{"compound": "Pd3Pt4In", "space_group": "C2/m, No. 12", "method": "r2SCAN meta-GGA", "V/N [Å³ per atom]": 15.6}
{"compound": "TiNbCu", "space_group": "P21/m", "method": "r2SCAN meta-GGA", "V/N [Å³ per atom]": 15.5}
{"compound": "CuAlCl4", "space_group": "Pna21", "method": "r2SCAN+rVV10", "V/N [Å³ per atom]": 23.5, "lab value": "volume 25.06 Å³/atom (293 K, diffraction)"}
{"compound": "MgRhPdZn", "space_group": "F-43m, No. 216", "method": "r2SCAN meta-GGA", "V/N [Å³ per atom]": 14.2}
{"compound": "VNi9Ge2", "space_group": "P4/mmm, No. 123", "method": "r2SCAN meta-GGA", "V/N [Å³ per atom]": 11.0}
{"compound": "Pd4Pt3Au2", "space_group": "C2/m, No. 12", "method": "r2SCAN meta-GGA", "V/N [Å³ per atom]": 15.7}
{"compound": "DyIr2Si2", "space_group": "P4/nmm", "method": "r2SCAN meta-GGA", "V/N [Å³ per atom]": 16.5}
{"compound": "MgIn3Ga3", "space_group": "R-3, No. 148", "method": "r2SCAN meta-GGA", "V/N [Å³ per atom]": 21.7}
{"compound": "ZrPdAs", "space_group": "Pmmn, No. 59", "method": "r2SCAN meta-GGA", "V/N [Å³ per atom]": 17.2, "lab value": "volume 16.72 Å³/atom (diffraction)"}
{"compound": "Pd3Au7", "space_group": "C2/m", "method": "r2SCAN meta-GGA", "V/N [Å³ per atom]": 16.7}
{"compound": "Ta2Rh6B", "space_group": "Fm-3m", "method": "r2SCAN meta-GGA", "V/N [Å³ per atom]": 13.7}
{"compound": "RbLiInF5", "space_group": "C2/c, No. 15", "method": "r2SCAN meta-GGA", "V/N [Å³ per atom]": 16.4}